In2NAs (P3m1) was studied in DFT-PBE (remark: without LO-TO splitting), where its maximum zone-center phonon frequency (no LO-TO splitting) equals 484 cm^-1.

Within PBE+D3(BJ), Ga4Se3S (P3m1) (-3.6% biaxial strain in the (0001) plane) (remark: without LO-TO splitting) is found to have a maximum zone-center phonon frequency (no LO-TO splitting) of 347 cm^-1. Measurements on unstrained Ga4Se3S (alloy, P-6m2) find a highest zone-centre phonon of 324.9 cm⁻¹ (300 K, Raman scattering).

Within PET-MAD-S 1.6 (machine-learned potential), ordered GeS0.5Se1.5 (C2) (remark: without LO-TO splitting) is found to have a maximum zone-center phonon frequency (no LO-TO splitting) of 357 cm^-1.

Within DFT (r2SCAN), InB2N2P (P3m1) (remark: without LO-TO splitting) is found to have a maximum zone-center phonon frequency (no LO-TO splitting) of 978 cm^-1.

Within CHGNet 0.3.0 (machine-learned potential), TaPV2O10 (Pm) (remark: doubtful: it relaxed to a cell whose proportions differ from the given one's by over 8%; without LO-TO splitting) is found to have a maximum zone-center phonon frequency (no LO-TO splitting) of 1241 cm^-1.

ordered Ge0.125Si0.875 (Cm) (at 0.5 GPa) was studied in GFN1-xTB (tight binding) (remark: without LO-TO splitting), where its maximum zone-center phonon frequency (no LO-TO splitting) equals 447 cm^-1.

Li2Pd (P6/mmm) was studied in DFT-PBEsol (remark: without LO-TO splitting), where its maximum zone-center phonon frequency (no LO-TO splitting) equals 482 cm^-1.

Within DFT-PBE, AgBiO2 (P4mm) (on the lattice of AuBiO2) (remark: without LO-TO splitting) is found to have a maximum zone-center phonon frequency (no LO-TO splitting) of 362 cm^-1.